At the r²SCAN level, hexagonal SiSrZn (space group P63/mmc) shows a V/N of 23.8 A^3/atom.

According to GGA-PBEsol, KNaCa2Br6 (space group R3) has a V/N of 32.4 A^3/atom.

According to GGA-PBEsol, tetragonal CaIr2Nb2 (space group I4/mmm) has a V/N of 20.2 A^3/atom.

According to GGA-PBEsol, tetragonal IrSi3Th (space group I4mm) has a V/N of 17.4 A^3/atom.

According to PET-MAD-S 1.6 (machine-learned potential), PtGeSb (space group P21/c) has a V/N of 20.8 A^3/atom.

According to GGA-PBEsol, monoclinic BeHg2Te5Zn2 (space group Pm) has a V/N of 29.3 A^3/atom.

According to r²SCAN, hexagonal Ge2HfRh3 (space group P63/mmc) has a V/N of 15.1 A^3/atom.

According to HSE, monoclinic Ba2S2Se2Si (space group P21/m) has a V/N of 29.1 A^3/atom.

At the r²SCAN level, rhombohedral magnesium cyanamide (MgCN2) (space group R-3m) shows a V/N of 10.9 A^3/atom.

At the MEAM (force field) level, orthorhombic TiV3 (space group Cmcm) (remark: doubtful: it relaxed to a cell whose proportions differ from the given one's by over 8%) shows a V/N of 14.9 A^3/atom.

According to r²SCAN, MnRh2Pd6 (space group C2/m) (remark: not the ground state) has a V/N of 14.6 A^3/atom.

Experiment gives CsH (Fm-3m) a volume of 32.40 Å³/atom (diffraction). According to vdW-DF-C09, CsCl-type cesium hydride has a V/N of 25.9 A^3/atom.

At the HSE12s level, orthorhombic AlAs2B2P (space group Imm2) shows a V/N of 15.6 A^3/atom.

According to GGA-PBEsol, TiMo (space group Pm-3m) has a V/N of 15.3 A^3/atom.

According to r²SCAN, tetragonal Br5ClIrRb2 (space group I4mm) has a V/N of 31.1 A^3/atom.

According to GGA-PBEsol, tetragonal LaN2Sm (space group P4/mmm) has a V/N of 16.9 A^3/atom.

At the PET-OMAD-S+D3(BJ) (machine-learned potential) level, monoclinic Al3Se4Te2Tl3 (space group Cm) shows a V/N of 27.7 A^3/atom.

At the PET-OMat-S (machine-learned potential) level, IrIn2 (space group Fm-3m) shows a V/N of 22.1 A^3/atom.

According to r²SCAN+D3(BJ), triclinic BiSe4Te (space group P-1) has a V/N of 27.6 A^3/atom.

At the PBEsol+SOC level, tetragonal AgBaSn (space group P4/nmm) shows a V/N of 30.2 A^3/atom.

According to MACE-MPA-0 (machine-learned potential), Ca4IrZn (space group C2/c) has a V/N of 29.4 A^3/atom.

At the rev-vdW-DF2 level, monoclinic O3Se8Te (space group C2) shows a V/N of 23.1 A^3/atom.

According to PET-MAD-S 1.6 (machine-learned potential), Ti3AgS6 (space group R-3) has a V/N of 19.6 A^3/atom.

According to HSE, rhombohedral Br6Cs2HgSn (space group R-3) has a V/N of 37.5 A^3/atom.